| formula | space group | system | measured | theory | computed Eg [eV] |
|---|---|---|---|---|---|
| MnRuNiAl | F-43m | - | - | PBEsol+DMFT | 0.00 |
| BaAu2Ga2 | I4/mmm | +2.25% strain along [001], no Poisson relaxation | - | HSE12 | 0.00 |
| CaVO3 | R3c | at the lattice parameters of CaNbO3 | - | HSE12 | 2.74 |
| TaNb2Ru | F-43m | - | - | LDA | 0.00 |
| CdHg2Zn2S5 | R3m | - | - | PBEsol | 0.44 |
| SnHfSi2O8 | C2/m | - | - | r2SCAN | 3.65 |
| AgHg2TlTe4 | I-42m | - | - | LDA | 0.00 |
| LaPtGe | Fdd2 | - | LaPtGe (I41md): band gap = 0 eV (a metal, no gap) | BEEF-vdW | 0.00 |
| Sr2Ca4P3At3 | C2/m | - | - | HSE03 | 2.30 |
| Ba2AuN | R-3m | at the lattice parameters of Sr2AuN | - | HSE06 | 0.81 |
| post-perovskite CaPtO3 | - | - | - | LDA | 1.09 |
| InGaAl2P4 | I-4 | - | - | CAM-B3LYP | 5.03 |